Calculated properties

crystal  symmetry  case  method  remark  result  expt.
spinel Mg₂GeO₄(100)  -  atoms: as cut  r2SCAN+rVV10  -  semilocal ionisation energy 7.52 eV; semilocal electron affinity 3.39 eV  -
Zr4CN3  R-3m  (01-15) surface  r2SCAN+rVV10  -  work function 3.07 eV  -
SrB2O4  Pbcn  (010) surface  DFT (r2SCAN)  -  surface energy 0.76 J/m²  -
LaBi16Sc15O48  R3  -  r2SCANh  -  net moment 0.00 μB per atom  -
CNSOF5  P-1  (110) surface  r2SCAN+rVV10  -  surface energy 0.12 J/m²  -
AgMgInSe₃  Cm, monoclinic  -  NEVPT2  -  energy of Co²⁺'s ⁴T1(F) band 0.736 eV; energy of Co²⁺'s ⁴T1(P) band 2.30 eV  -
Bi₂P₄O₁₃  C2/c, monoclinic  -  DFT (r2SCAN)  -  electronic permittivity by r2SCAN 3.14  -
In₄As₃P  I-42m, tetragonal  -  r2SCAN+rVV10  -  theoretical band gap 0.36 eV  -
Sr₃Ga₅(0001)  P6₃/mmc, hexagonal  -  DFT (r2SCAN)  -  work function 2.68 eV  -
Sr₃Co₂O₆  R-3c, rhombohedral  -  DFT (r2SCAN)  the magnetic order is undecided  largest atomic moment 2.85 μB; magnetisation 0.00 T; lead of parallel spins over the best other order 0.0 meV per magnetic atom  saturation moment per atom = 0.4091 μB (powder, in a saturating field, SQUID magnetometry)
Sc₅TaC₄  C2/m, monoclinic  -  DFT (r2SCAN)  -  energy of formation -0.68 eV per atom  -
MgAl(101)  P4/mmm, tetragonal  -  DFT (r2SCAN)  on (101), next to Al and Mg  barrier to splitting gaseous H2 in r2SCAN 0.88 eV; energy of H2's fragments side by side in r2SCAN -0.21 eV; transition-state energy for splitting H2 in r2SCAN 0.88 eV  -